DFT results

compound, symmetry, case, theory, remark, result, experimental value
AuBiCs₂, Cmcm, +1.5% (100) biaxial strain, PBEsol, -, calculated band gap 0.8 eV, -
CSe2, P42/mnm, -, rev-vdW-DF2, doubtful: it relaxed to a cell whose proportions differ from the given one's by over 8%, electron effective mass 1.10 m_e, -
NpP, P-6m2, -, HSE06, -, volume 24 Å³/atom, -
In₃Lu₃S₄Se₂, P1, -, PBEsol, -, calculated band gap 0.6 eV, -
As₃In₄K₄P, P1, -, PBEsol, -, volume 30 Å³/atom, -
CdMgO₂, Pmmn, -, r2SCAN, -, volume 11 Å³/atom, -
selenium (Se), Pm3̄m, under an applied pressure of 1.5 GPa, HSE12s, -, density of states within about 0.2 eV of the Fermi level 0.399 states/eV per atom; mean Fermi velocity 19.00 10⁵ m/s, -
Co₂Pu, Fd3̄m, -, PBEsol, doubtful, density 14.51 g/cm³; mean distance to the nearest neighbour 2.587 Å; lattice constant a 6.920 Å; mean distance from the Co site to its 6 nearest neighbours 2.447 Å, "density 13.35 g/cm³ (Cu2Mg type, X-ray), a = 7.042 Å (diffraction)"
Zr4NiPt3Ge4, Pm, +1.5% uniaxial strain along [010], r2SCAN, -, volume 17 Å³/atom, -
MgCu7S5Se3, P3m1, +1.5% biaxial strain in the (0001) plane, PBEsol, -, "density of states within about 0.4 eV of the Fermi level 0.756 states/eV per atom; energy relative to the unstrained cell 2.269 meV/atom; mean in-plane stress, positive in tension 1.429 GPa", -
Cd2Hg4S3Se3, P3m1, +1.2% biaxial strain in the (0001) plane, PET-OMat-S (machine-learned potential), -, "energy relative to the unstrained cell 2.040 meV/atom; mean in-plane stress, positive in tension 0.945 GPa", -
Al₅Cu₂NiRh₂, Cm, -, MS-B86bl, -, density of states within about 0.2 eV of the Fermi level 0.394 states/eV per atom, -
Au₃BiO₆, Cmmm, -, SevenNet-l3i5 (machine-learned potential), -, formation energy -0.3 eV/atom, -
Ti2Sb, Pnma, -, r2SCAN+rVV10, -, density of states within about 0.4 eV of the Fermi level 0.864 states/eV per atom, -
C7H9NO2S, P1, -0.75% biaxial strain in the (100) plane, r2SCAN+D3(BJ), -, lattice constant a 5.035 Å; lattice constant b 8.108 Å; lattice constant c 9.609 Å; density 1.520 g/cm³; mean distance to the nearest neighbour 1.160 Å; shortest distance from C to its first shell of neighbours 1.081 Å, "C7H9NO2S (P1): a = 5.156, b = 8.325, c = 9.858 Å (single crystal, 295 K, single-crystal X-ray diffraction, on the paper's own axes)"
RhPd5, Cmmm, -, r2SCAN, -, elastic Debye temperature 293.2 K, -